{"compound": "scheelite-type barium molybdate(VI)", "space_group": "I4_1/a, tetragonal", "method": "r2SCAN", "formation energy from the elements [eV atom⁻¹]": -2.77, "lab value": "formation enthalpy = -1547 kJ/mol (powder, 298.15 K, solution calorimetry)"}
{"compound": "cubic InCoHf2", "space_group": "Fm-3m, cubic", "method": "r2SCAN", "formation energy from the elements [eV atom⁻¹]": -0.18}
{"compound": "monoclinic Hf4C3N", "space_group": "C2/m, monoclinic", "method": "r2SCAN", "formation energy from the elements [eV atom⁻¹]": -1.35}
{"compound": "orthorhombic Mo3Ti3B4", "space_group": "Amm2, orthorhombic", "method": "r2SCAN", "formation energy from the elements [eV atom⁻¹]": -0.72}
{"compound": "monoclinic AgCaBa", "space_group": "P2_1/c, monoclinic", "method": "PBEsol", "formation energy from the elements [eV atom⁻¹]": -0.18}
{"compound": "Y2Ge5", "space_group": "Pmmn", "method": "r2SCAN", "formation energy from the elements [eV atom⁻¹]": -0.55}
{"compound": "orthorhombic BaFe2O4 (barium monoferrite)", "space_group": "Cmc2_1, orthorhombic", "method": "r²SCAN+U", "formation energy from the elements [eV atom⁻¹]": -2.17}
{"compound": "rhombohedral Ni4Sb3Te5", "space_group": "R3, rhombohedral", "method": "r²SCAN+rVV10", "formation energy from the elements [eV atom⁻¹]": -0.20}
{"compound": "rhombohedral Ir5Y2P2", "space_group": "R-3m, rhombohedral", "method": "r2SCAN", "formation energy from the elements [eV atom⁻¹]": -0.86}
{"compound": "orthorhombic ordered Mg0.5Cd0.5Se", "space_group": "Pna2_1, orthorhombic", "method": "r²SCAN+rVV10", "formation energy from the elements [eV atom⁻¹]": -1.09}
{"compound": "tetragonal ordered Mg0.5Zn0.5Ga", "space_group": "P4/mmm, tetragonal", "method": "r2SCAN", "formation energy from the elements [eV atom⁻¹]": -0.04}
{"compound": "TaNbC2", "space_group": "C2/m", "method": "r2SCAN", "formation energy from the elements [eV atom⁻¹]": -0.67}
{"compound": "Bi3W2SbO12", "space_group": "P1", "method": "r²SCAN+rVV10", "formation energy from the elements [eV atom⁻¹]": -1.89}
{"compound": "orthorhombic HgCu2Y2", "space_group": "Cmmm, orthorhombic", "method": "r2SCAN", "formation energy from the elements [eV atom⁻¹]": -0.39}
{"compound": "hexagonal Be3CoMo2", "space_group": "P6_3/mmc, hexagonal", "method": "r2SCAN", "formation energy from the elements [eV atom⁻¹]": -0.26}
{"compound": "β′-RuNb", "method": "r2SCAN", "formation energy from the elements [eV atom⁻¹]": -0.23}
{"compound": "tetragonal Sc5N4", "space_group": "I4/m, tetragonal", "method": "r2SCAN", "formation energy from the elements [eV atom⁻¹]": -1.95}
{"compound": "orthorhombic Ba(BrO3)2 (barium bromate)", "space_group": "Fdd2, orthorhombic", "method": "r²SCANh", "formation energy from the elements [eV atom⁻¹]": -0.71, "lab value": "Ba(BrO3)2 (C2/c): formation enthalpy = -752.7 kJ/mol (compiled standard thermochemical table)"}
{"compound": "sulvanite NbCu3Te4", "space_group": "P-43m, cubic", "method": "r²SCAN+rVV10", "formation energy from the elements [eV atom⁻¹]": -0.33}
{"compound": "rhombohedral AlCd8Au6", "space_group": "R-3, rhombohedral", "method": "r2SCAN", "formation energy from the elements [eV atom⁻¹]": -0.24}
{"compound": "monoclinic TaGaSrO5", "space_group": "C2/c, monoclinic", "method": "r²SCANh", "formation energy from the elements [eV atom⁻¹]": -2.96}
{"compound": "cubic Mg2GeO4 (magnesium orthogermanate)", "space_group": "Fd-3m, cubic", "method": "r²SCAN0", "formation energy from the elements [eV atom⁻¹]": -2.61}
{"compound": "tetragonal LiBO2 (lithium metaborate)", "space_group": "I-42d, tetragonal", "method": "HSE06", "formation energy from the elements [eV atom⁻¹]": -2.49, "lab value": "LiBO2 (P21/c): formation enthalpy = -1032.2 kJ/mol (298.15 K)"}
{"compound": "orthorhombic Zn2IrMg", "space_group": "Cmcm, orthorhombic", "method": "r2SCAN", "formation energy from the elements [eV atom⁻¹]": -0.24}